How well do first-principles methods describe YNiIn2 (Cmcm)?

Volume: calculated: PET-OMat-S (machine-learned potential) 20.95 Å³/atom; r²SCAN+rVV10 20.32 Å³/atom; PBEsol 20.04 Å³/atom; SOGGA11 22.25 Å³/atom; MACE-MPA-0 (machine-learned potential) 20.96 Å³/atom; SOGGA 19.87 Å³/atom; HSE06 20.61 Å³/atom; PBE 21.05 Å³/atom; AM05 20.01 Å³/atom; BLYP 22.08 Å³/atom; r²SCAN 20.59 Å³/atom; HISS 20.41 Å³/atom | experiment: 20.52 Å³/atom (diffraction)